Task: estimate the rSCAN result for SiGe (P-6m2, #187).
Answer: energy relative to zinc blende 8.27 meV atom⁻¹

Task: estimate the GGA-PBEsol result for TlAlNAs (R3m).
Answer: E_f 0.0 eV per atom

Task: estimate the EAM (force field) result for Ti3Cu4 intermetallic (I4/mmm, #139) (+1% biaxial strain in the (001) plane).
Answer: atomic volume 15 Å³/atom
In the lab, unstrained Ti3Cu4 (I4/mmm) shows a volume of 13.86 Å³/atom (diffraction).

Task: estimate the r²SCAN-L result for bismuth gallium oxide (BiGaO3) (Cm, #8).
Answer: directional harmonic mean hole mass ⟨1/mh*⟩⁻¹ 1.030 mₑ

Task: estimate the MACE-MPA-0 (machine-learned potential) result for hafnium gallium nitride (Hf2GaN) (R3m, #160).
Answer: bulk modulus 141 GPa

Task: estimate the DFT-LDA result for Ti2WCu (P4/mmm).
Answer: electronic DOS in a window of about ±0.2 eV centered on the Fermi energy 0.920 states/eV per atom and average Fermi velocity 3.446 10⁵ m/s

Q: What does PET-MAD-S 1.6 (machine-learned potential) give for rubidium lithium fluoride (RbLi2F3) (I4/mmm, #139)?
A: The atomic volume is 12 Å³/atom.

Task: estimate the DFT-LDA result for ZnAg5 intermetallic (P4/mmm, #123).
Answer: lowest Γ-point phonon frequency excluding acoustic modes (imaginary reported as negative) 71.54 cm-1

Q: What does GGA-PBEsol give for Al6PAs5 (C222, #21) (+0.75% biaxial strain in the (001) plane) (remark: without LO-TO splitting)?
A: The highest optical phonon frequency at Γ is 411 cm-1.

Task: estimate the GGA-PBEsol result for Mg3Sc2Fe intermetallic (P4/mmm, #123).
Answer: E_f -0.1 eV per atom

Q: What does GGA-PBEsol give for K3F2Br (Immm, #71)?
A: The me* is 0.46 mₑ.

Task: estimate the GGA-PBEsol result for strontium tin oxide (Sr2Sn3O8) (C2/m, #12).
Answer: isotropic shear modulus μ (Hill approximation) 44.17 GPa, isotropic Young's modulus in the Voigt–Reuss–Hill (VRH) scheme 116.8 GPa, maximum zone-centre phonon frequency ω_max of the modelled cell 594.9 cm-1, isotropic Poisson ratio (VRH) 0.322, longitudinal wave velocity of the polycrystalline aggregate 5.451 km/s and polycrystalline shear wave velocity 2.793 km/s